Calculations on titanium trisulfide (space group #11) with vdW-DF3-opt2 yield a calculated widest gap near the Fermi level of 0.254 eV and a calculated gap between filled and empty levels of 0.254 eV. Measurements on it find a band gap of 1.3 eV.
Calculations on Au substituting for Mn in Sc₂MnS₄ (space group #12) (site fraction 1/4) with HSE yield a calculated widest gap near the Fermi level of 1.193 eV, a calculated gap between filled and empty levels of 0.572 eV, a net spin moment of the cell of 4 μB and a largest spin moment on one atom of 4.529 μB.
With HSE06@PBE, we obtain for a neutral Cd-on-Zn antisite in Mg2CdZnTe4 (space group Cm) (32-atom cell) a calculated widest gap near the Fermi level of 2.169 eV and a calculated gap between filled and empty levels of 2.169 eV.
With HSE, we obtain for a neutral Li interstitial in Ba₃InS₄Cl (space group #140) (36 atoms per supercell) a calculated widest gap near the Fermi level of 2.363 eV, a calculated gap between filled and empty levels of 0.947 eV, a net spin moment of the cell of 1 μB and a largest spin moment on one atom of 0.156 μB.
Calculations on a neutral missing Se atom (next to 3 Cd and 1 Zn) in CdZnSe₂ (space group #31) (32 atoms per supercell) with HSE yield a calculated widest gap near the Fermi level of 2.417 eV and a calculated gap between filled and empty levels of 2.417 eV. As measured, undoped CdZnSe2 (alloy, F-43m) has a band gap of 2.1 eV (experimental value quoted from Adachi's 2009 compilation).
With HSE, we obtain for monoclinic aluminium niobate a calculated widest gap near the Fermi level of 5.223 eV and a calculated gap between filled and empty levels of 5.223 eV.
Calculations on a neutral missing Bi atom in Sr₂AlBiO₆ (space group #14) (40 atoms per supercell) with DD-RSH-CAM yield a calculated widest gap near the Fermi level of 1.821 eV, a calculated gap between filled and empty levels of 1.124 eV, a net spin moment of the cell of 5 μB and a largest spin moment on one atom of 0.797 μB.
With DSH, we obtain for a neutral O vacancy (next to 1 Fe) in ScBiFe2O6 (space group Amm2) (30-atom cell) (remark: not the ground state) a calculated widest gap near the Fermi level of 3.290 eV, a calculated gap between filled and empty levels of 3.290 eV, a net spin moment of the cell of 28 μB and a largest spin moment on one atom of 4.213 μB.
Calculations on Se substituting for S in a sheet of InBiS (site fraction 1/12) with GGA-PBEsol yield a calculated widest gap near the Fermi level of 1.111 eV and a calculated gap between filled and empty levels of 1.111 eV.
With r²SCAN, we obtain for CdSnGe2O7 (space group Imma) a calculated widest gap near the Fermi level of 1.415 eV and a calculated gap between filled and empty levels of 1.415 eV.
Calculations on Zn₄S₃Se (space group #186) with RS-DDH yield a calculated widest gap near the Fermi level of 2.916 eV and a calculated gap between filled and empty levels of 2.916 eV.
Calculations on a neutral missing Ag atom in ScAgPtO₄ (space group #74) (28 atoms per supercell) with HSE yield a calculated widest gap near the Fermi level of 2.426 eV and a calculated gap between filled and empty levels of 0.000 eV.
Calculations on Sc substituting for Cu (site 1 of 2) in Cu2ZnSnS4 (space group I-4) (1 in 8) with HSE yield a calculated widest gap near the Fermi level of 0.899 eV and a calculated gap between filled and empty levels of 0.000 eV.
Calculations on a neutral S vacancy in BaS (space group R-3m) (under +0.8% of biaxial strain in the (111) plane, 32-atom cell) with HSE (remark: doubtful: the run may have ended in a false, metastable or unconverged electronic or spin state) yield a calculated widest gap near the Fermi level of 1.683 eV, a net spin moment of the cell of 2 μB and a largest spin moment on one atom of 0.021 μB. In the lab, undoped BaS (Fm-3m) shows a band gap of 3.78 eV.
With HSE, we obtain for Pb substituting for In (site 1 of 2) in InGaAlSb₃ (space group #156) (site fraction 1/6) a calculated widest gap near the Fermi level of 0.298 eV and a calculated gap between filled and empty levels of 0.000 eV.
With DFT-LDA, we obtain for In₃Ga₄P₆As (space group #8) a calculated widest gap near the Fermi level of 0.844 eV and a calculated gap between filled and empty levels of 0.844 eV.
Calculations on InGa₅Al₂N₈ (space group #115) with HSE yield a calculated widest gap near the Fermi level of 3.090 eV and a calculated gap between filled and empty levels of 3.090 eV.
Calculations on neutral interstitial F in Cs₂Cu₃HfF₁₂ (space group #166) (36 atoms per supercell) with HSE (remark: not the ground state; doubtful: the result may have an error that comes from the set-up or the analysis) yield a calculated widest gap near the Fermi level of 2.338 eV.
Calculations on As substituting for Mo in α-MoO3 (space group Pnma) (12.5% As) with HSE yield a calculated widest gap near the Fermi level of 2.542 eV, a calculated gap between filled and empty levels of 2.542 eV, a net spin moment of the cell of 1 μB and a largest spin moment on one atom of 0.736 μB. In experiments on undoped MoO3 (Pnma), the band gap is 2.9 eV (crystalline).
Calculations on Sb substituting for Bi in rhombohedral BiAlO₃ (space group #161) (site fraction 1/8) with TASK yield a calculated widest gap near the Fermi level of 4.019 eV and a calculated gap between filled and empty levels of 4.019 eV.
With r²SCAN, we obtain for Sn substituting for Sc in ScSCl (space group #59) (site fraction 1/8) a calculated widest gap near the Fermi level of 1.036 eV and a calculated gap between filled and empty levels of 0.019 eV.
Calculations on Al₂MoO₆ (space group #136) with mBJ yield a calculated widest gap near the Fermi level of 1.665 eV and a calculated gap between filled and empty levels of 1.665 eV.
With DFT-LDA, we obtain for a neutral missing Ta atom in a sheet of NaTaOCl₄ (28 atoms per supercell) a calculated widest gap near the Fermi level of 2.435 eV and a calculated gap between filled and empty levels of 0.112 eV.
Calculations on neutral interstitial W in W₂S₃Se (space group #7) (48 atoms per supercell) with r2SCAN+D3(BJ) yield a calculated widest gap near the Fermi level of 0.445 eV and a calculated gap between filled and empty levels of 0.383 eV.